At the PET-OMAD-S (machine-learned potential) level, wurtzite magnesium telluride (P63mc, no. 186) shows a C44 of 10.24 GPa, a Hill-averaged Poisson ratio of 0.356, a longitudinal acoustic velocity (polycrystalline average) of 3.694 km/s, an aggregate shear-wave velocity VS of 1.745 km/s and a Debye temperature (elastic) of 181.6 K.

According to PET-OMat-S+D3(BJ) (machine-learned potential), ordered GaTe0.125Se0.875 (P3m1, no. 156) has a C44 of 9.00 GPa.

At the MACE-MPA-0 (machine-learned potential) level, ordered Na0.5Li0.5Ba3N (P-6m2, no. 187) shows a C44 of 3.30 GPa.

At the r2SCAN level, cubic zirconium(III) nitride shows a C44 of 127.6 GPa, a Hill-averaged Poisson ratio of 0.248, a longitudinal acoustic velocity (polycrystalline average) of 8.114 km/s, an aggregate shear-wave velocity VS of 4.696 km/s and a Debye temperature (elastic) of 676.6 K. Experimentally, ZrN (Fm-3m) has a C44 of 138 GPa (295 K, neutron scattering), a Poisson's ratio of 0.25 and a Debye temperature of 515 K (calorimetric, heat capacity).

At the MACE-MPA-0 (machine-learned potential) level, Bi4As (I4/mmm) (remark: doubtful: it relaxed to a cell whose proportions differ from the given one's by over 8%) shows a C44 of 15.86 GPa.

According to MACE-MPA-0 (machine-learned potential), ordered Hf0.5Ti0.5N (P4/mmm, no. 123) (constrained to the HfZrN2 lattice) has a C44 of 108.5 GPa, a Hill-averaged Poisson ratio of 0.260, a longitudinal acoustic velocity (polycrystalline average) of 6.032 km/s, an aggregate shear-wave velocity VS of 3.437 km/s and a Debye temperature (elastic) of 497.6 K.

At the PBEsol level, LiRhZn2 (Fm-3m, no. 225) shows a C44 of 83.93 GPa and a Hill-averaged Poisson ratio of 0.348.

According to PBE, antiperovskite Mn3GaC has a C44 of 95.99 GPa, a maximum local spin moment of 1.218 μB, a Hill-averaged Poisson ratio of 0.262, a longitudinal acoustic velocity (polycrystalline average) of 7.101 km/s, an aggregate shear-wave velocity VS of 4.034 km/s and a Debye temperature (elastic) of 599.8 K. Measurements on it find an ordered moment of 1.8 μB (for Mn, neutron diffraction).